Computed values

At the r²SCAN level, a neutral Cd vacancy in Cd4Zn12Se15 (space group I-43m) (Cd-rich) shows a defect formation enthalpy ΔH_f of 3.1 eV. At the r²SCAN level, tricalcium dinitride (space group C2/m, no. 12) shows a cell volume per atom of 17 Å³ per atom. According to r2SCAN0, strontium dioxide (space group I4/mmm, no. 139) (remark: without LO-TO splitting) has a maximum zone-center phonon frequency (no LO-TO splitting) of 1001 cm-1. Experimentally, it has a highest zone-centre phonon of 865 cm⁻¹ (powder, Raman). According to r2SCAN+rVV10, Th2O2TeS (space group P4/nmm, no. 129) has a bulk elastic modulus of 59 GPa. According to r²SCAN, Al2Fe3Si4 (space group Cmcm, no. 63) has a net magnetic moment μ of 0.0 μB/atom. According to r²SCAN, Zr2KO2N (space group P63/mmc, no. 194) has a D_calc of 5.38 g cm⁻³, a signed distance to the hull of all other phases (positive above) of 195 meV atom⁻¹, a crystal binding energy relative to isolated atoms of 6.11 eV per atom and a DOS at E_F of 0.04 per eV per atom. According to r2SCAN+rVV10, spinel Rh2FeS4 (remark: the magnetic order is undecided) has a net magnetic moment μ of 0.0 μB/atom. According to HSE06 with spin-orbit coupling where it matters, averaged at 300 K, over all directions, Be4Zn2CdMgTe8 (space group P1, no. 1) has an average effective mass of holes with the HSE06 hybrid functional of 0.48 m_e. At the r²SCAN level, SnGa3MgP5 (space group C2221, no. 20) shows a bulk elastic modulus of 77 GPa. At the r2SCAN+rVV10 level, Ti6CsSb8 (space group P6/mmm, no. 191) shows a Wulff-averaged surface energy of 0.56 J m⁻², a Wulff area fraction of the main facet family of 59 %, an equilibrium morphology flatness of 3.18, a crystal elongation from the Wulff construction of 1, a Wadell sphericity of the Wulff polyhedron of 0.75 and a formation energy of a 5-nanometer particle of -0.388 eV per atom. According to r2SCAN+U, NiNb7V7AsO32 (space group P1) has a signed distance to the hull of all other phases (positive above) of 45 meV atom⁻¹. According to r²SCAN, RuTa4Te4 (space group Ibam) (remark: the magnetic order is undecided) has a net magnetic moment μ of 0.0 μB/atom. At the HSE06 level, Ag16Be8Ge7TeO32 (space group C2) shows a theoretical band gap E_g of 1.8 eV. At the r²SCAN level, Sr3Ir8Ge7Si (space group P4mm) shows a formation energy from the elements of -0.6 eV per atom. At the r2SCAN+U level, barium molybdate(VI) (space group Pna21, no. 33) shows a formation energy from the elements of -2.6 eV per atom. When BaMoO4 (scheelite, tetragonal, I41/a) is measured, the formation enthalpy is -1548 kJ/mol (powder, 298.15 K, solution calorimetry). At the r²SCAN level, Ca5V4O15 (space group P321) shows a D_calc of 4.06 g cm⁻³, a signed distance to the hull of all other phases (positive above) of 107 meV atom⁻¹ and a crystal binding energy relative to isolated atoms of 5.93 eV per atom. At the r²SCAN level, RhPdAl2 (space group R-3m) shows a cell volume per atom of 14 Å³ per atom. At the r²SCAN level, Ti4Ag3S8 (space group R3m, no. 160) shows a largest local moment of 0.52 μ_B, a net magnetization of 0.00 T and an E(lowest non-FM order) − E(FM) of -5 meV per magnetic atom. At the r²SCAN level, a Va_N^0 center in TiHfN2 (space group P63/mmc, no. 194) (N-rich limit) shows a defect formation enthalpy ΔH_f of 3.4 eV. At the HSE06 level, In4SeS3 (space group P3m1, no. 156) shows a theoretical band gap E_g of 1.5 eV. According to HSE06, Si (space group C2/m) has a theoretical band gap E_g of 0.4 eV. In the lab, Si (cubic, Fd-3m) shows a band gap of 1.11 eV. According to r2SCAN+rVV10, Sn2InNaSe2S4 (space group C2/m, no. 12) has a D_calc of 4.37 g cm⁻³, a signed distance to the hull of all other phases (positive above) of 18 meV atom⁻¹ and a crystal binding energy relative to isolated atoms of 3.57 eV per atom. According to r²SCAN, VRu2 (space group Pnma) has a Wulff-averaged surface energy of 2.88 J m⁻², a Wulff area fraction of the main facet family of 22 %, an equilibrium morphology flatness of 1.01, a crystal elongation from the Wulff construction of 1.02, a Wadell sphericity of the Wulff polyhedron of 0.96 and a formation energy of a 5-nanometer particle of 0.077 eV per atom. According to r²SCAN, AlMgYSiO6 (space group Ibca, no. 73) has a signed distance to the hull of all other phases (positive above) of 31 meV atom⁻¹. According to r²SCAN, a (110) slab of TcTa2RhBi12O28 (space group P1, no. 1) (remark: perhaps lowered by a distortion) has a surface energy σ of 0.6 J m⁻². According to r2SCAN0, CaTeF6 (space group Fm-3m, no. 225) has a formation energy from the elements of -2.9 eV per atom. According to r²SCAN, In12CuSr19 (space group Pm, no. 6) has a cell volume per atom of 39 Å³ per atom. According to RPBE, SnNi2 (space group P63/mmc, no. 194) (remark: +2.40 eV on another face) has a ΔE(*O) − ΔE(*CO) (GGA-RPBE) of 2.17 eV. At the r²SCAN level, Mn5Ge4O18 (space group C2/m, no. 12) shows a cell volume per atom of 12 Å³ per atom. At the the study of adsorption in the RPA (on RPBE's orbitals and structures) level, a (0001) slab of GaRu3 (space group P63/mmc, no. 194) shows a ΔE_RPA(top − best non-top site) for CO of 0.21 eV. According to r²SCAN, HfTl2O3 (space group Pnma, no. 62) has a net magnetic moment μ of 0.0 μB/atom. At the r2SCAN+rVV10 level, a (11-20) slab of Na3SeS2 (space group P-62m, no. 189) shows a surface energy σ of 0.4 J m⁻².